DFT results

Crystal  Space group  Case  Functional  Remark  Result  measured
CaPS3  R-3, No. 148  nanosheet, 3L  r2SCAN+D3(BJ)  -  cleavage energy Ecl 0.26 J m-2  -
Ca4PdAg  P4/mmm, No. 123  neutral Pd vacancy, supercell of 24 atoms  DFT-LDA  -  near-Fermi-level density of states (DOS, window half-width ≈ 0.4 eV) 0.669 states/eV per atom  -
Hf5CN4  C2/m, No. 12  (1 0 0)-oriented surface, d_slab = 9.2 Å  r²SCAN  -  E_vac − EF 3.98 eV  -
CdAl4SbAs3Se  Pm  -  HSE  doubtful: it includes the strain energy of another functional's geometry  excess enthalpy over a mechanical mixture of R3m CdAl4As4Se and R3m CdAl4Sb4Se 14.53 meV/atom  -
wurtz-stannite copper zinc silicon sulfide  -  Zn-site Te, 1 of 4 replaced  r²SCAN  -  substitution energy E_sub 3.73 eV  -
RbKSe5  Cm  (010) surface, 21.0 Å film  HSE  doubtful: the cells may differ in a second way, such as a distortion that only some of them made, so their differences needn't come from the stated change  E_vac − E_CBM 3.06 eV  -
CoPd4Ni3  P3m1, No. 156  (11-20)-oriented surface, d_slab = 6.6 Å  GGA-PBEsol  -  E_vac − EF 4.74 eV  -
RuRh2Pt  I-4m2  (100) surface, 3.8 Å film  r²SCAN  -  theoretical Eg 0.00 eV  -
Ca4Mg  I4/m, No. 87  -  PBEsol+D3(BJ)  doubtful: it includes the strain energy of another functional's geometry  ΔEf 0.01 eV per atom  -
In2BiSbO8  Immm, No. 71  -  r²SCAN  doubtful: the gap is so narrow that the bands may be inverted  effective mass of electrons 0.16 m_0  -
ferric titanate  C2/c, No. 15  Ti-site Ta, 1 of 4 replaced  HSE  -  theoretical largest Eg near the Fermi energy 2.669 eV; theoretical energy of the lowest unoccupied state relative to the highest occupied state 0.350 eV; net spin magnetisation per cell 1 Bohr magnetons; largest single-site spin moment (m_max) 4.053 Bohr magnetons  undoped Fe2TiO5 (alloy, Cmcm): band gap 1.81 eV (diffuse reflectance)
VBr2I  Cmcm, No. 63  Br-site S, 1 of 16 replaced  DFT-LDA  -  near-Fermi-level density of states (DOS, window half-width ≈ 0.4 eV) 0.658 states/eV per atom; spin polarisation near the Fermi level 84.23 %; net spin magnetisation per cell 14.97 Bohr magnetons; largest single-site spin moment (m_max) 2.055 Bohr magnetons  -
AlBiO4  Cmmm, No. 65  -  HSE  -  theoretical Eg 1.64 eV  -
CsKPdH4  I-4m2, No. 119  neutral H interstitial, relative to the pure elements, supercell of 56 atoms  HSE  -  ΔEf 0.94 eV  -
Ca5Pd2  C2/c, No. 15  -  r2SCAN-L  doubtful: it includes the strain energy of another functional's geometry  ΔEf -0.48 eV per atom  -
Ti2In5  P4/mbm, No. 127  In-site Ag (site 1 of 2), 1 of 20 replaced  PBEsol+DMFT  -  largest paramagnetic-state d-shell local moment at long times 0.452 Bohr magnetons; instantaneous d-shell moment (maximum over sites) 1.717 Bohr magnetons  -
HfNbAg  P4/nmm  (100) surface, 5.1 Å film  HSE  -  theoretical Eg 0.00 eV  -
B1 titanium carbide  -  Ti-site Re, 3.7% Re substitution  mBEEF  -  near-Fermi-level density of states (DOS, window half-width ≈ 0.4 eV) 0.190 states/eV per atom  -
CaMg2Au2  I4/mmm, No. 139  Mg-site Cd, 1 of 10 replaced  GGA-PBEsol  -  near-Fermi-level density of states (DOS, window half-width ≈ 0.4 eV) 0.437 states/eV per atom  -
PtSi2  Pnnm, No. 58  (1 0 0)-oriented surface, d_slab = 11.3 Å  TM  -  E_vac − EF 4.84 eV  -
Y2RuIr3Si4  P-4m2  Ge substituting for Si (site 2 of 3), 1 in 16  GGA-PBEsol  -  substitution energy E_sub 0.71 eV  -
full-Heusler NbNi2Sn  -  (1 1 0)-oriented surface, d_slab = 6.5 Å  GAM  doubtful: it includes the strain energy of another functional's geometry  E_surf 1.79 J m-2  -
Mg4Cd3Hg3S2Se8  Pm, No. 6  -  mBJ  -  harmonic mean of the directional hole effective masses 0.471 m_0; median photon energy hν for optical transitions 6.156 eV  -
Ni3ZnAl2  P4/mmm  (110) surface, 6.1 Å film  MACE-MPA-0 (machine-learned potential)  -  E_surf 1.50 J m-2  -